With GGA-PBEsol, we obtain for Mg4MnCd3S4Te4 (space group Cm) (+1.5% uniaxial strain along [010]) a net magnetic moment of 0.31 μB/atom. With mBJ, we obtain for CrRbS₂O₈ (space group P3̄) a net magnetic moment of 0.25 μB/atom. As measured, it has a saturation moment per atom of 0.25 μB (powder, 1.8 K, magnetisation against field). With r²SCAN, we obtain for Mo3Co3Ag2 (space group Pmm2) a net magnetic moment of 0.67 μB/atom. With rSCAN, we obtain for Heusler SnNi₂Lu (in the unit cell of UNi₂Sn) a net magnetic moment of 0.00 μB/atom. With PBEsol+SOC, we obtain for PdFeS₂ (space group P6̄m2) a net magnetic moment of 0.49 μB/atom. With r²SCAN, we obtain for TlHoSe₂ (space group R3̄m) a net magnetic moment of 1.00 μB/atom. Calculations on Al₂CoPt₂ (space group I4/mmm) with DFT-LDA yield a net magnetic moment of 0.32 μB/atom. With HLE16, we obtain for CuS2C2O6F6 (space group P-1) (-0.5% uniaxial strain along [010]) a net magnetic moment of 0.06 μB/atom. With GGA-PBEsol, we obtain for Cu₃Ni₂Co₂ (space group Imm2) (uniaxially strained by -1.5% along [001], zero transverse strain) a net magnetic moment of 0.60 μB/atom. With PBEsol+SOC, we obtain for neptunium diarsenide (space group Cmce) a net magnetic moment of 1.02 μB/atom. Calculations on Ni₄Co₅Rh (space group P3m1) (-0.75% (0001) biaxial strain) with r²SCAN yield a net magnetic moment of 1.25 μB/atom. Calculations on CuAg₃Co₃Ni (space group P4̄m2) with DFT-LDA yield a net magnetic moment of 0.66 μB/atom. With GGA-PBEsol, we obtain for NiCo₃ (space group I4/mmm) ([110] axis strained uniaxially by -1%) a net magnetic moment of 1.39 μB/atom. With r²SCAN, we obtain for Ni₂MnTa (space group I4/mmm) (in the unit cell of TaMnPt₂) a net magnetic moment of 0.84 μB/atom. With r²SCAN, we obtain for FeCo₂Si (space group Pm3̄m) a net magnetic moment of 1.41 μB/atom. As measured, FeCo2Si (phase not stated) has a saturation moment per atom of 1.5 μB (bulk sample). Calculations on Ba3Mn2O7 (space group Imm2) with MVS yield a net magnetic moment of 0.50 μB/atom. With PBEsol+SOC, we obtain for Cu₄CoW (space group F4̄3m) a net magnetic moment of 0.11 μB/atom. Calculations on V₂SnS₆ (space group C2/m) (AFM, alternating (010) planes) with r2SCAN+D3(BJ) yield a net magnetic moment of 0.00 μB/atom. Calculations on LaCrO4 (space group I41/a) (spins ferromagnetic) with HSE yield a net magnetic moment of 0.17 μB/atom. With r²SCAN, we obtain for CsCrS2 (space group Immm) (spins alternating (100) planes) a net magnetic moment of 0.00 μB/atom. With v2-sregTM, we obtain for CoNi₄La (space group Cmmm) a net magnetic moment of 0.47 μB/atom. Calculations on CaCu5-type Co₅Y (under +2.25% shear between [112̄0] and [11̄00]) with GGA-PBEsol yield a net magnetic moment of 1.14 μB/atom. Experimentally, unstrained Co5Y (P6/mmm) has a saturation moment per atom of 1.32 μB (0 K). Calculations on Hf4MnFe3 (space group P4/mmm) (at 4 GPa) with DFT-LDA yield a net magnetic moment of 0.00 μB/atom. Calculations on Bi₂PdU (space group P4/nmm) with HSE yield a net magnetic moment of 0.00 μB/atom. Calculations on Ag3CuRu2 (space group Amm2) with r²SCAN yield a net magnetic moment of 0.61 μB/atom. Calculations on Ga₅IrFe₄ (space group P4/mmm) with MS-B86bl yield a net magnetic moment of 0.25 μB/atom. With GGA-PBEsol, we obtain for AlSn₅Co₆ (space group Cmmm) a net magnetic moment of 0.33 μB/atom. Calculations on FeRu₂Nb (space group P4/mmm) with HSE yield a net magnetic moment of 1.16 μB/atom. With r²SCAN, we obtain for VInBaF₆ (space group P312) a net magnetic moment of 0.22 μB/atom. With HISS, we obtain for Ag₆Ti₂HfMg₃ (space group Cmmm) ([100] axis strained uniaxially by +2%) a net magnetic moment of 0.28 μB/atom. With r²SCAN, we obtain for PbMoF6 (space group R-3m) a net magnetic moment of 0.25 μB/atom. With r²SCAN, we obtain for MgCoV₂ (space group F4̄3m) a net magnetic moment of 0.75 μB/atom.